Computed values

PdSe (space group P63/mmc) was studied in SevenNet-l3i5 (machine-learned potential), where its atomic volume equals 19.0 A^3/atom. Measurements on PdSe (P42/mbc) find a volume of 19.50 Å³/atom (153 K, diffraction).
Fe (space group Fm-3m, #225) was studied in PBEsol (remark: doubtful), where its atomic volume equals 9.9 A^3/atom. Experiment gives Fe (Fm-3m) a volume of 11.58 Å³/atom (diffraction).